Calculated properties

HgGaAsS in R3m was studied in LDA, where its lowest optical phonon at the zone centre (negative if imaginary) equals 35.18 cm⁻¹.

Ga$_{2}$InAsSb$_{2}$ in Imm2, #44 (uniaxial [001] strain of +1.5%) was studied in r2SCAN (remark: without LO-TO splitting), where its top optical phonon equals 229 cm⁻¹.

Sn7Se2Te5 in C2/m was studied in PBEsol, where its volume equals 29.7 Å³ per atom.

ScGaAlN$_{3}$ in Imm2, #44 (at a pressure of 5 GPa) was studied in DD-r²SCANH, where its calculated band gap equals 3.21 eV.

Within HISS, InSnCu4 in F-43m is found to have a volume of 15.3 Å³ per atom.

Within optB88-vdW, CoNiCu in P3m1, #156 is found to have a net moment of 0.69 μB per atom.

Within HISS, Au$_{3}$Sn$_{6}$BiSb$_{2}$ in C2/m, #12 is found to have a density of states within about 0.4 eV of the Fermi level of 0.375 states/eV per atom.

Within PBEsol, Ti$_{5}$Rh$_{4}$Al in P4/mmm, #123 is found to have a density of states within about 0.2 eV of the Fermi level of 1.154 states/eV per atom.

InCuSe$_{2}$ in R$\bar{3}$m, #166 was studied in rev-vdW-DF2 (remark: without LO-TO splitting), where its top optical phonon equals 296 cm⁻¹. When InCuSe2 (I-42d) is measured, the highest zone-centre phonon is 212 cm⁻¹ (unpolarised far-infrared reflectivity).

Within RS-DDH, ordered BeS$_{0.5}$Se$_{0.5}$ in I$\bar{4}$2d, #122 (uniaxial [100] strain of +1.6%) is found to have a calculated smallest direct gap of 3.871 eV.

Within PBEsol, Na$_{2}$ZnSnSe$_{4}$ in I$\bar{4}$2m, #121 is found to have a calculated band gap of 0.63 eV.

InGa$_{3}$Al$_{2}$P$_{6}$ in Pmm2, #25 was studied in r2SCAN, where its energy of formation equals -0.56 eV per atom.

Within r2SCAN, AgV$_{2}$Ga$_{4}$ in I4/mmm, #139 is found to have a density of 7.451 g/cm³, a lattice constant a of 6.453 Å and a mean distance from the Ag site to its 4 nearest neighbours of 2.620 Å.

Within MACE-MPA-0 (machine-learned potential), SrZn$_{2}$P$_{2}$ in I4/mmm, #139 is found to have a shear modulus (Hill average) of 10.82 GPa, a Young's modulus (Hill average) of 30.29 GPa, an elastic constant C11 of 116.2 GPa, an elastic constant C12 of 18.48 GPa, an elastic constant C13 of 27.36 GPa and an elastic constant C33 of 80.51 GPa.

NiRhF$_{6}$ in R$\bar{3}$, #148 was studied in HSE06, where its net moment equals 0.38 μB per atom.

WRu$_{3}$Si$_{2}$ in P4/mmm, #123 was studied in PBEsol, where its volume equals 13.0 Å³ per atom.